First-principles data

Y2Sc3AlN6 in C2/m (at 5 GPa) was studied in r²SCAN, where its calculated bandgap energy equals 0.54 eV. Within LDA, a sheet of In3GaTe2Se2 (+2% uniaxial strain in its plane, at right angles to a shortest lattice vector) (remark: doubtful) is found to have a conduction band minimum below the vacuum level of 4.59 eV. Within GGA-PBEsol, CdMnSSe in R3m (remark: not the ground state) is found to have an avg. Fermi velocity vF of 3.323 10⁵ m/s and a largest local magnetic moment (spin contribution) of 4.205 Bohr magnetons. cubic KCdF3 in Pm-3m was studied in GW (G0W0@PBE), where its calculated bandgap energy equals 6.06 eV. Within SevenNet-0 (machine-learned potential), Ge3Si3N8 in R-3m (+0.5% biaxial strain in the (0001) plane) is found to have a ΔE vs. the undeformed cell of 0.982 meV atom⁻¹ and an average in-plane stress (σxx + σyy)/2 (tensile > 0) of 3.212 GPa. Within GGA-PBE, PdIn3 in P63/mmc (remark: doubtful) is found to have a D(E) averaged from about 0.2 eV below to about 0.2 eV above EF of 0.456 states/eV per atom. GeF2 in Pnma (-1.5% biaxial strain in the (001) plane) was studied in PBE+D3(BJ), where its unit-cell edge length a equals 8.307 Å, its lattice parameter b equals 5.258 Å, its lattice parameter c equals 4.433 Å, its theoretical density equals 3.795 g/cc, its average nearest-neighbor distance ⟨dNN⟩ equals 1.903 Å and its distance from germanium to the closest atom in its first coordination shell equals 1.860 Å. In the lab, unstrained GeF2 (orthorhombic, P212121) shows a density of 3.64 g/cm³ (298 K). Within GGA-PBE, LaFeO3 in Pm-3m (remark: doubtful: it includes the strain energy of another functional's geometry) is found to have a heat of formation of -2.31 eV/atom. Experiment gives LaFeO3 (Pnma) a formation enthalpy of -1374 kJ/mol (298 K). YbSnWO6 in P4mm (at 6 GPa) was studied in GGA-PBEsol, where its volume change equals -3.086 %. Within HSE06@PBE, Ga7P4As3 in R3 (+0.5% biaxial strain in the (0001) plane) is found to have a calculated bandgap energy of 1.96 eV. CSiO4 in P-3m1 was studied in BLYP (remark: doubtful: it includes the strain energy of another functional's geometry), where its heat of formation equals -1.22 eV/atom. Within GGA-PBEsol, PbHg3SeTe3 in P4/mmm (at 3 GPa) is found to have a calculated bandgap energy of 0.00 eV. Mn3Co2Ni in P4/mmm was studied in GGA-PBEsol, where its net spin moment equals 2.10 μB per atom. A sheet of HfSeTe was studied in PW91, where its valence band maximum below the vacuum level equals 5.34 eV. Sr2SnPbO6 in P4mm was studied in LDA, where its V/N equals 14.3 Å^3/atom. Within PET-OMat-S (machine-learned potential), Ge8Si7C in Cm is found to have a B0 of 77 GPa. Ag3Au3Sn2 in Pm was studied in PET-OMat-S (machine-learned potential), where its GH equals 12.23 GPa and its Young's modulus (Voigt–Reuss–Hill average) equals 34.78 GPa. Within PW91, ZnCuSn2O6 in Cm (remark: doubtful: it includes the strain energy of another functional's geometry) is found to have a heat of formation of -1.27 eV/atom. Within PET-OMat-S (machine-learned potential), ZrAgSi2 in P4/nmm (+1.8% shear strain between [110] and [001]) is found to have a ΔE vs. the undeformed cell of 1.289 meV atom⁻¹ and a tangential stress of 1.327 GPa. LaScO3 in P3m1 (at 1.5 GPa) was studied in WC, where its calculated bandgap energy equals 3.56 eV. When LaScO3 (Pnma) at ambient pressure is measured, the band gap is 6.0 eV (onset of optical conductivity). W3NbS7Se in P3m1 was studied in PBE+D3(BJ), where its heat of formation equals -0.94 eV/atom. Within GLLB-SC, Ge2SbScTe5 in P3m1 (+1% uniaxial strain along [1-100]) is found to have a hole eff. mass (directional harmonic avg.) of 0.129 m0. Within GGA-PBEsol, ZrSi4C5 in P3m1 is found to have a CBM effective mass of 0.68 m0. HfTa2Nb2N5 in I4mm was studied in r²SCAN (remark: doubtful: it includes the strain energy of another functional's geometry), where its heat of formation equals -1.26 eV/atom. A sheet of Bi3AsSe6 (+2.4% uniaxial strain along a shortest lattice vector) was studied in GGA-PBE, where its ΔE vs. the undeformed cell equals 2.997 meV atom⁻¹ and its uniaxial membrane stress (negative in compression) equals 1.437 N/m. Within Stillinger-Weber (force field), CdHgTe2 in P-4m2 is found to have a lowest zone-center optical phonon frequency (negative if imaginary) of 63.94 cm⁻¹. Pb4S2SeTe in Pmm2 (at 4 GPa) was studied in GGA-PBEsol (remark: doubtful: the gap is so narrow that the bands may be crossed or inverted), where its calculated bandgap energy equals 0.07 eV. spinel CoCr2O4 in Fd-3m was studied in PBE+U, where its V/N equals 10.8 Å^3/atom. As measured, CoCr2O4 (Fd-3m) has a volume of 10.34 Å³/atom (diffraction). HfCrN2 in Imm2 was studied in PET-OMat-S (machine-learned potential), where its B0 equals 233 GPa. MgZnAl4Se8 in F-43m was studied in GGA-PBEsol, where its heat of formation equals -0.88 eV/atom. Within GFN1-xTB (tight binding), SnSi4C5 in I-4 is found to have a B0 of 193 GPa. Within PET-OMAD-S (machine-learned potential), Ga3NPAs in P3m1 is found to have a B0 of 88 GPa.